When L10 PtCo (no spin) is calculated with GGA-PBE, the volume is 13 Å³/atom. As measured, PtCo (P4/mmm) has a volume of 13.34 Å³/atom (diffraction).
We ran MACE-MPA-0 (machine-learned potential) on tetragonal ordered Hf0.25Zr0.75Se2 in P-4m2 and found that its lowest optical phonon at the zone centre (negative if imaginary) is -36.07 cm⁻¹.
We ran RPBE on a sheet of SnPtS2Se2 (+2.4% biaxial strain in its plane) and found that its hole mass (harmonic mean over directions) is 0.507 m_e.
We ran PBE+U on rhombohedral Ga7Cu2Gd3 in R-3m and found that its net magnetic moment is 1.8 μB/atom.
When Fe2Co3Pt3 in P4mm is calculated with GGA-PBEsol, the volume is 13 Å³/atom.
We ran GGA-PBEsol on NaYAsBr in P4/mmm (-3% biaxial strain in the (001) plane) and found that its volume is 23 Å³/atom.
We ran PBE0@PBE on hexagonal In2SrSbP in P6_3mc and found that its computed band gap is 0.5 eV.
We ran SevenNet-l3i5 (machine-learned potential) on IrCo5 in Amm2 and found that its bulk modulus is 197 GPa.
When monoclinic ordered Sn0.75Ge0.25O in C2/m (at 6 GPa) is calculated with rev-vdW-DF2, the mean electron effective mass is 0.29 m_e.
When rhombohedral GaIn2AlS6 in R3 is calculated with PBE+D3, the mean electron effective mass is 0.11 m_e.
We ran GGA-PBEsol on L21 MnCo2Ge and found that its density of states within about 0.2 eV of the Fermi level is 0.313 states/eV per atom, its mean Fermi velocity is 5.140 10⁵ m/s, its spin polarisation near the Fermi level is 96.85 % and its largest spin moment on one atom is 2.993 μB. When it is measured, the ordered moment is 3.25 μB (for Mn, XMCD).
We ran MACE-MPA-0 (machine-learned potential) on trigonal AlNbN2 in P-3m1 (+1.2% biaxial strain in the (0001) plane) and found that its lowest optical phonon at the zone centre (negative if imaginary) is 144.3 cm⁻¹.